Calculated properties

Calculations on ZnBeSi₂N₄ (space group I4̄, #82) with HSE06 yield a calculated bandgap energy of 4.79 eV.
Calculations on Ag₃PS₄ (space group I4̄2m, #121) with HSE06 yield a calculated bandgap energy of 2.15 eV. When Ag3PS4 (Pmn21) is measured, the band gap is 2.43 eV (powder, diffuse reflectance).
With r2SCAN, we obtain for ScIn (space group P4/mmm) a calculated bandgap energy of 0.00 eV.
Calculations on Ga₂SiSe (space group Pna2₁, #33) with r2SCAN+rVV10 yield a calculated bandgap energy of 1.10 eV.
Calculations on AgMg₂GaTe₄ (space group I4̄2m, #121) with HSE06 yield a calculated bandgap energy of 2.18 eV.
With HSE06, we obtain for Ba₂NdRuO₆ (space group C2/m, #12) (remark: 4f levels left out) a calculated bandgap energy of 2.31 eV.
With HSE06, we obtain for CuSb₂F₁₂ (space group P1̄, #2) a calculated bandgap energy of 4.55 eV.
Calculations on Fe₃Ni₄Al (space group I4/mmm, #139) with r2SCAN yield a calculated bandgap energy of 0.00 eV.
Calculations on ScMo2O6 (space group P42/mnm) with HSE06 yield a calculated bandgap energy of 0.00 eV.
With r2SCANh, we obtain for La₂Zr₂O₇ pyrochlore a calculated bandgap energy of 5.45 eV.
Calculations on MgTe₆O₁₃ (space group R3̄, #148) with HSE06 yield a calculated bandgap energy of 4.26 eV.
With r2SCAN, we obtain for Ti10FeSb5 (space group I422) a calculated bandgap energy of 0.00 eV.
With r2SCAN, we obtain for BeB₁₂C₂ (space group R3̄m, #166) a calculated bandgap energy of 0.33 eV.
Calculations on Ni9Si2Sb (space group P4/mmm) with r2SCAN yield a calculated bandgap energy of 0.00 eV.
With HSE06, we obtain for BiSc(BO₃)₂ (space group R3̄, #148) a calculated bandgap energy of 5.13 eV.
Calculations on Mg₃Al₂Se₆ (space group R3, #146) with HSE06 yield a calculated bandgap energy of 3.12 eV.